1. TiF2Br2 (Cmmm), (010) in-plane biaxial strain of +1%: PBE+D3(BJ) longest Br–X distance (X = first-shell neighbor) 2.401 angstrom, out-of-plane strain ε⊥ for the (010) orientation -0.219 %
2. Co2MoVP4 (P-6m2), +3% strain applied along the [0001] axis: rSCAN DOS within ~0.2 eV of EF 0.406 states/eV per atom
3. Ag9InBi2 (P-6m2): PET-OMAD-S (machine-learned potential) volume per atom 19.7 Å^3/atom
4. GaBNP (P-6m2): DFT (PBEsol) (remark: doubtful: it includes the strain energy of another functional's geometry) formation energy per atom -0.12 eV atom⁻¹
5. PtVSi (P63/mmc), +1.5% biaxial strain in the (0001) plane, other dimensions held: DFT (PBEsol) net magnetic moment μ 0.16 μ_B/atom
6. HfTiCl8 (P2): HSE06 hybrid DFT computed E_gap 3.66 eV
7. Ca2MnVO5 (Ima2): PBE+U formation energy per atom -2.74 eV atom⁻¹
8. Sn5Bi3 (R3m): PET-OMAD-S (machine-learned potential) formation energy per atom 0.02 eV atom⁻¹
9. La2YLuO6 (P3m1), -3% biaxial strain in the (0001) plane: SevenNet-l3i5 (machine-learned potential) volume per atom 14.6 Å^3/atom
10. MnZnO2 (P3m1), collinear AFM, moments changing sign from one (0001) plane to the next: PBE+U net magnetic moment μ 0.00 μ_B/atom
11. CaSrNF (R3m), (0001) in-plane biaxial strain of +0.5%: HSE06@PBE computed E_gap 2.92 eV
12. GeSnSe4, sheet, on the lattice of ZrSnSe4: DFT (PBE) electron affinity χ 5.77 eV
13. Hg2SSe (P3m1): DFT (PBEsol) lowest optical-branch frequency at the BZ center (negative for an imaginary mode) 18.68 cm^-1
14. VW (Pm-3m): WC DOS within ~0.2 eV of EF 0.785 states/eV per atom, Fermi-surface average of vF 5.835 10⁵ m/s
15. MgHfH3 (Cmcm): r2SCAN meta-GGA DOS within ~0.2 eV of EF 0.219 states/eV per atom
16. Al2PAs (R3m), +2.4% (0001) biaxial strain, out-of-plane dimension fixed: HSE06@PBE computed E_gap 2.14 eV
17. Pb3Zr2S7 (I4/mmm): DFT (PBEsol) (remark: doubtful: the gap is so narrow that the bands may be inverted) harmonic average of the effective mass of holes over crystal directions 0.875 m₀
18. Nb4VC2N3 (Cm): PET-OMat-S (machine-learned potential) bulk modulus 265 GPa
19. GaAlPSb (P3m1): PET-MAD-S 1.6 (machine-learned potential) bulk modulus 60 GPa
20. Rb2K2V5O12 (P-3m1): PBE+U volume per atom 12.9 Å^3/atom
21. SnSi2O6 (C2): rigid-ion Morse (force field) volume per atom 14.8 Å^3/atom
22. IrRh2Sn (I4/mmm): DFT-LDA computed E_gap 0.00 eV
23. NaSr4Fe10As10 (I4/m): DFT (PBE) volume per atom 18.2 Å^3/atom
24. ilmenite-type magnesium metastannate: DFT (PBE) computed E_gap 2.26 eV; vs lab value: MgSnO3 (phase not stated): optical gap = 3.38 eV (film, direct allowed, spray-deposited from 1:1 Mg:Sn solution, annealed at 500 C, Tauc plot)
25. Ge3Si5 (Cmm2), pressurized to 4 GPa: CHGNet 0.3.0 (machine-learned potential) lowest optical-branch frequency at the BZ center (negative for an imaginary mode) 66.08 cm^-1
26. BeGeSb2 (P3m1): PBE+D3(BJ) DOS within ~0.2 eV of EF 0.151 states/eV per atom, Fermi-surface average of vF 4.776 10⁵ m/s
27. SiO2 (Ima2): DFT (PBE) unit-cell parameter a 10.00 angstrom, b lattice parameter 8.605 angstrom, c 5.151 angstrom, mass density 1.800 g/cm^3, average nearest-neighbor distance ⟨dNN⟩ 1.632 angstrom, minimum first-shell distance around Si 1.625 angstrom; vs lab value: SiO2 (phase not stated): density = 2.6 g/cm³ (not fused silica)
28. tantalum diselenide, 2D slab, -1% in-plane uniaxial strain perpendicular to the shortest lattice vector: DFT (PBEsol) (remark: without LO-TO splitting) maximum zone-center phonon frequency (no LO-TO splitting) 261 cm^-1
29. HfZrN2 (P-6m2), P-6m2 ordering, 17% unlike pairs: PET-MAD-S 1.6 (machine-learned potential) volume per atom 11.8 Å^3/atom
30. Pt2Si (P63/mmc), at 3 GPa: DFT (PBE) (remark: doubtful) c 6.179 angstrom
31. SnPtS4 (P2/m): TASK harmonic average of the effective mass of holes over crystal directions 0.584 m₀
32. Al3GaN4 (P3m1): PBE+D3 computed E_gap 3.13 eV; vs lab value: Al0.75Ga0.25N (alloy, wurtzite, P63mc): band gap = 5.25 eV (film, 300 K, deep-UV photoluminescence)